| formula | symmetry | system | experimental value | functional | remark | result |
|---|---|---|---|---|---|---|
| CrAl4 | Im-3m, No. 229 | - | - | HSE06 hybrid DFT | - | bulk modulus K 99 GPa |
| Pt4AuCuSn2 | Amm2 | on the lattice of Ni4AuCuSn2 | - | r2SCAN meta-GGA | - | λ 0.333; electron mean free path λ (300 K) 12.34 nm |
| Mn3Co4Si | I4/mmm, No. 139 | - | - | HSE06 hybrid DFT | - | net magnetization 2.15 Bohr magnetons per atom |
| Ta5Pt | C2/m, No. 12 | - | - | HSE06 hybrid DFT | without LO-TO splitting | highest-frequency Γ mode without LO–TO splitting 191 cm^-1 |
| kesterite Cu2ZnSnSe4 | I-4 | -2% uniaxial strain along [001] | unstrained Cu2ZnSnSe4 (I-4): highest zone-centre phonon = 236 cm⁻¹ (powder, Raman) | GGA-PBEsol | without LO-TO splitting | highest-frequency Γ mode without LO–TO splitting 222 cm^-1 |
| TaRuC | P-62m | on the lattice of ZrRuC | - | r2SCAN meta-GGA | - | electronic DOS in a window of about ±0.2 eV centered on the Fermi energy 0.553 states/eV per atom |
| CaCd2ZnTe4 | R3m, No. 160 | - | - | GGA-PBEsol | doubtful | average electronic part of the relative permittivity 7.741; long-wavelength index of refraction (isotropic average) 2.782 |
| Rb2CdSnBr6 | R3, No. 146 | - | - | AM05 | - | effective mass of electrons 0.33 m_e |